First-principles data

compound, symmetry, case, method, remark, result, experiment
Al2Ti2N, R-3m, -, PET-OMat-S (machine-learned potential), -, atomic volume 14 Å³ per atom, -
GaAlCu2Sr2N2, P4mm, superlattice with a 1 + 1 repeat, PBEsol+D3(BJ)-ATM, -, calculated band-gap energy 0.0 eV, -
L11 CuPt, -, -, GGA-PBEsol, -, atomic volume 13 Å³ per atom, -
zinc-blende aluminium nitride, -, -, GW (G0W0@PBE), -, calculated band-gap energy 4.7 eV, band gap = 5.34 eV (zincblende)
GaInTiHf, P4mm, -, HSE12s+SOC, -, DOS within ~0.4 eV of EF 0.520 states/eV per atom, -
SnSeS, P-3m1, superlattice with a 2 + 2 repeat, HSE06+D3, -, calculated band-gap energy 1.4 eV, "SnSeS (alloy, P-3m1): band gap = 1.59 eV (nanostructure, diffuse reflectance)"
TaMoO4, P2/m, -, rev-vdW-DF2, -, maximum site-projected spin moment 2.245 μB, -
ZnMgSi, P42/mmc, superlattice with a 1 + 1 repeat, WC, doubtful: it includes the strain energy of another functional's geometry, formation enthalpy 0.0 eV atom⁻¹, -
MnCoGe, Pnma, -, GGA-PBEsol, -, atomic volume 12 Å³ per atom, -
Ba2Mg4CoPt, Amm2, 1 + 1 superlattice, GGA-PBEsol, -, mass per unit volume 5.166 g/cm^3; average distance from each atom to its closest neighbor 2.830 Å; lattice parameter along the a axis 8.142 Å; lattice parameter b 4.367 Å; lattice parameter c 11.32 Å; average bond length from Pt to its 6 closest atoms 2.771 Å, -
Zr2Ge, I4/mcm, -, r²SCAN, -, DOS within ~0.4 eV of EF 0.517 states/eV per atom, -
AlTiB4, P6/mmm, superlattice with a 2 + 2 repeat, r²SCAN, -, formation enthalpy -0.6 eV atom⁻¹, -
Pb4Ca2Te3Se3, Pmmn, superlattice with a 2 + 2 repeat, SevenNet-0 (machine-learned potential), -, formation enthalpy -0.9 eV atom⁻¹, -
HfTiO, P2/m, 1 + 1 superlattice, TPSS, doubtful: it includes the strain energy of another functional's geometry, formation enthalpy -1.8 eV atom⁻¹, -
gold, P6/mmm, -, GGA-PBEsol, -, calculated band-gap energy 0.0 eV, "Au (phase not stated): band gap = 0 eV (a metal, no gap)"
ZnNiSc, Imma, -, WC, doubtful: it includes the strain energy of another functional's geometry, formation enthalpy -0.5 eV atom⁻¹, -